{"formula": "rock-salt CaO", "sg": "Fm-3m", "expt.": "CaO (phase not stated): electron mass = 0.68 m_e (700 to 800 K, polaron, Hall mobility)", "xc": "rSCAN", "CBM effective mass [m₀]": 0.57}
{"formula": "Fe2NiGa", "sg": "F-43m", "expt.": "a = 5.796 Å (polycrystal, 298 K, X-ray diffraction)", "xc": "DFT-PBEsol", "cell parameter a [Å]": 5.666, "crystal density [g cm⁻³]": 8.765, "mean nearest-neighbour distance [Å]": 2.454, "mean Ga–neighbor distance (8 nearest neighbors) [Å]": 2.454}
{"formula": "Au1 Cs1 Hg1 Se2", "sg": "Cmme", "xc": "DFT (r2SCAN)", "formation energy per atom [eV atom⁻¹]": -0.66}
{"formula": "Co1 Mn2 Ni1", "sg": "Cmmm", "xc": "PBEsol+DMFT", "maximum long-time d-shell magnetic moment in the paramagnetic phase [Bohr magnetons]": 1.481, "highest instantaneous on-site magnetic moment of the d electrons [Bohr magnetons]": 2.462, "quasiparticle mass enhancement": 2.675}
{"formula": "Ag1 Au1 Cu1 S2", "sg": "P4/mmm", "case": "superlattice, 1/1 stacking", "xc": "DFT-PBEsol", "crystal density [g cm⁻³]": 7.938, "mean nearest-neighbour distance [Å]": 2.373, "cell parameter a [Å]": 3.465, "unit-cell edge length c [Å]": 15.07, "mean Ag–neighbor distance (4 nearest neighbors) [Å]": 2.454, "mean Cu–neighbor distance (4 nearest neighbors) [Å]": 2.451}
{"formula": "Ca1 Ge1 Hg1", "sg": "P6_3/mmc", "xc": "PET-MAD-S 1.6 (machine-learned potential)", "formation energy per atom [eV atom⁻¹]": -0.50}
{"formula": "Al2 Mg1 Se4", "sg": "P-42m", "xc": "SCAN", "remark": "doubtful: it includes the strain energy of another functional's geometry", "formation energy per atom [eV atom⁻¹]": -1.13}
{"formula": "Pd2 Si1", "sg": "Fm-3m", "xc": "PET-OMat-S (machine-learned potential)", "K0 [GPa]": 157}
{"formula": "Gd1 Ir4 Lu1 Ti4", "sg": "P4/mmm", "case": "superlattice, 1/1 stacking", "xc": "MACE-MPA-0 (machine-learned potential)", "arithmetic mean of the Voigt and Reuss shear moduli [GPa]": 32.95, "Hill-averaged Young's modulus [GPa]": 91.38, "νH": 0.387, "longitudinal wave velocity of the polycrystalline aggregate [km s⁻¹]": 4.011, "transverse elastic wave velocity in the polycrystal [km s⁻¹]": 1.724, "Debye temperature from elastic constants [K]": 216.0}
{"formula": "C2 Nb1 W1", "sg": "Pmc2_1", "case": "superlattice, 2/2 stacking", "xc": "PBEsol+DMFT", "maximum long-time d-shell magnetic moment in the paramagnetic phase [Bohr magnetons]": 0.063, "highest instantaneous on-site magnetic moment of the d electrons [Bohr magnetons]": 1.655, "quasiparticle mass enhancement": 1.034}
{"formula": "TaSeS", "sg": "R-3m", "case": "4 + 4 superlattice", "xc": "rev-vdW-DF2", "D(E) averaged from about 0.4 eV below to about 0.4 eV above EF [states/eV per atom]": 0.478}
{"formula": "Ca1 F4 Sr1", "sg": "P4/nmm", "case": "superlattice, 2/2 stacking", "xc": "DD-PBE0", "computed band gap [eV]": 12.23}
{"formula": "CuNiO2", "sg": "Pmmm", "case": "3 + 3 superlattice", "xc": "DFT (r2SCAN)", "D(E) averaged from about 0.4 eV below to about 0.4 eV above EF [states/eV per atom]": 0.496, "arithmetic mean of the Voigt and Reuss shear moduli [GPa]": 36.39, "Hill-averaged Young's modulus [GPa]": 102.6, "νH": 0.409, "longitudinal wave velocity of the polycrystalline aggregate [km s⁻¹]": 6.131, "transverse elastic wave velocity in the polycrystal [km s⁻¹]": 2.404}
{"formula": "MgAuB4", "sg": "P6/mmm", "case": "1 + 1 superlattice", "xc": "TM", "D(E) averaged from about 0.4 eV below to about 0.4 eV above EF [states/eV per atom]": 0.278}
{"formula": "Al1 Cu2", "sg": "Pnma", "xc": "DFT-PBEsol", "volume [Å3/atom]": 12.3}
{"formula": "Ru1 Si1 Te4", "sg": "P2_1/c", "case": "superlattice, 1/1 stacking", "xc": "PET-OMat-S (machine-learned potential)", "arithmetic mean of the Voigt and Reuss shear moduli [GPa]": 29.69, "Hill-averaged Young's modulus [GPa]": 76.17, "highest zone-center phonon frequency of the computed cell [1/cm]": 237.3, "νH": 0.283, "longitudinal wave velocity of the polycrystalline aggregate [km s⁻¹]": 3.714, "transverse elastic wave velocity in the polycrystal [km s⁻¹]": 2.045}